{"compound": "MgAuSb", "space_group": "F-43m", "method": "r2SCAN+SOC", "near-Fermi-level density of states (DOS, window half-width ≈ 0.2 eV) [states/eV per atom]": 0.126}
{"compound": "ZrTiRu", "space_group": "I4mm", "method": "SOGGA", "near-Fermi-level density of states (DOS, window half-width ≈ 0.2 eV) [states/eV per atom]": 0.915, "mean Fermi velocity ⟨vF⟩ [10⁵ m/s]": 3.084}
{"compound": "orthorhombic IrSi", "method": "LDA", "near-Fermi-level density of states (DOS, window half-width ≈ 0.2 eV) [states/eV per atom]": 0.448}
{"compound": "LaCd", "space_group": "Cmcm", "method": "LDA", "near-Fermi-level density of states (DOS, window half-width ≈ 0.2 eV) [states/eV per atom]": 1.112, "mean Fermi velocity ⟨vF⟩ [10⁵ m/s]": 3.031}
{"compound": "CaPdPtGe2", "space_group": "I-4m2", "method": "GGA-PBEsol", "near-Fermi-level density of states (DOS, window half-width ≈ 0.2 eV) [states/eV per atom]": 0.530, "unscreened plasma energy averaged over polarisation directions [eV]": 5.160, "ωp (basal plane) [eV]": 5.088, "intraband plasma energy for polarisation parallel to the c axis [eV]": 5.300, "directionally averaged resistivity–mean free path product [10⁻¹⁶ Ω m²]": 11.48, "in-plane ρλ product [10⁻¹⁶ Ω m²]": 10.90}
{"compound": "CrCu5", "space_group": "P4/mmm", "method": "AM05", "remark": "not the ground state; doubtful", "near-Fermi-level density of states (DOS, window half-width ≈ 0.2 eV) [states/eV per atom]": 0.513}
{"compound": "CaAgGa2Ge", "space_group": "I4mm", "method": "AM05", "near-Fermi-level density of states (DOS, window half-width ≈ 0.2 eV) [states/eV per atom]": 0.235}
{"compound": "Sc3C", "space_group": "P63/mcm", "system": "on the lattice of Sc3O", "method": "HSE06", "near-Fermi-level density of states (DOS, window half-width ≈ 0.2 eV) [states/eV per atom]": 0.905}
{"compound": "AlB2-type CaSi2", "system": "at 5 GPa", "method": "HSE06", "near-Fermi-level density of states (DOS, window half-width ≈ 0.2 eV) [states/eV per atom]": 0.438, "mean Fermi velocity ⟨vF⟩ [10⁵ m/s]": 6.549}
{"compound": "Nb2RuAg", "space_group": "P4/mmm", "method": "HSE06", "near-Fermi-level density of states (DOS, window half-width ≈ 0.2 eV) [states/eV per atom]": 0.646, "mean Fermi velocity ⟨vF⟩ [10⁵ m/s]": 5.752, "Voigt–Reuss–Hill shear modulus [GPa]": 77.47, "Young's modulus (Voigt–Reuss–Hill average) [GPa]": 207.0, "elastic constant C11 [GPa]": 254.3, "elastic constant C12 [GPa]": 199.2}
{"compound": "Cu3Al", "space_group": "I4/mmm", "system": "on the lattice of Co3Al", "method": "MVS", "near-Fermi-level density of states (DOS, window half-width ≈ 0.2 eV) [states/eV per atom]": 0.240, "mean Fermi velocity ⟨vF⟩ [10⁵ m/s]": 12.54}
{"compound": "Zr2Cd3", "space_group": "P4/nmm", "system": "on the lattice of Zr2Au3", "method": "vdW-DF-cx", "near-Fermi-level density of states (DOS, window half-width ≈ 0.2 eV) [states/eV per atom]": 1.056}
{"compound": "InSnBi", "space_group": "F-43m", "method": "LDA", "near-Fermi-level density of states (DOS, window half-width ≈ 0.2 eV) [states/eV per atom]": 0.369, "mean Fermi velocity ⟨vF⟩ [10⁵ m/s]": 7.077, "elastic constant C11 [GPa]": 46.69, "elastic constant C12 [GPa]": 38.61, "elastic constant C44 [GPa]": -2.03}
{"compound": "ordered Ti1.5Hf0.5CN", "space_group": "Cmmm", "method": "r2SCAN+SOC", "near-Fermi-level density of states (DOS, window half-width ≈ 0.2 eV) [states/eV per atom]": 0.316}
{"compound": "W3Pd", "space_group": "Pm-3n", "method": "PBEsol+SOC", "near-Fermi-level density of states (DOS, window half-width ≈ 0.2 eV) [states/eV per atom]": 0.966}
{"compound": "cubic perovskite BaMoO3", "space_group": "Pm-3m", "system": "-2% uniaxial strain along [111]", "method": "HSE12s+SOC", "near-Fermi-level density of states (DOS, window half-width ≈ 0.2 eV) [states/eV per atom]": 0.322, "E(ε) − E(0) [meV/atom]": 3.324, "uniaxial normal stress (compression negative) [GPa]": -4.449}
{"compound": "Al4N3As", "space_group": "Pmm2", "method": "HSEsol", "near-Fermi-level density of states (DOS, window half-width ≈ 0.2 eV) [states/eV per atom]": 0.086}
{"compound": "SrCaRh4Sn4", "space_group": "Cmmm", "system": "-1.5% uniaxial strain along [001]", "method": "HSE12s", "near-Fermi-level density of states (DOS, window half-width ≈ 0.2 eV) [states/eV per atom]": 0.272, "E(ε) − E(0) [meV/atom]": 1.895, "uniaxial normal stress (compression negative) [GPa]": -2.008}
{"compound": "TaAl2", "space_group": "Pmmn", "method": "r2SCAN+rVV10", "near-Fermi-level density of states (DOS, window half-width ≈ 0.2 eV) [states/eV per atom]": 0.481}
{"compound": "ordered In1.5Ga0.5Te3", "space_group": "R3", "method": "r²SCAN", "near-Fermi-level density of states (DOS, window half-width ≈ 0.2 eV) [states/eV per atom]": 0.147}
{"compound": "rutile-type RuO2", "method": "LDA", "near-Fermi-level density of states (DOS, window half-width ≈ 0.2 eV) [states/eV per atom]": 0.590, "unscreened plasma energy averaged over polarisation directions [eV]": 3.579, "ωp (basal plane) [eV]": 3.593, "intraband plasma energy for polarisation parallel to the c axis [eV]": 3.552, "directionally averaged resistivity–mean free path product [10⁻¹⁶ Ω m²]": 11.97, "in-plane ρλ product [10⁻¹⁶ Ω m²]": 12.18, "measured": "plasma energy = 5.22 eV (Drude term of Drude-Lorentz fit, bulk), plasma energy = 3.16 eV (in the basal plane, reflectivity)"}
{"compound": "Sc2SbTe", "space_group": "R3m", "method": "rSCAN", "near-Fermi-level density of states (DOS, window half-width ≈ 0.2 eV) [states/eV per atom]": 0.680, "mean Fermi velocity ⟨vF⟩ [10⁵ m/s]": 2.910, "energy relative to the R-3m phase [meV/atom]": 52.50}
{"compound": "Rh2CuTi3", "space_group": "Cmmm", "method": "r²SCAN", "near-Fermi-level density of states (DOS, window half-width ≈ 0.2 eV) [states/eV per atom]": 0.795}
{"compound": "IrCu2", "space_group": "P-62m", "method": "v2-sregTM", "near-Fermi-level density of states (DOS, window half-width ≈ 0.2 eV) [states/eV per atom]": 0.622}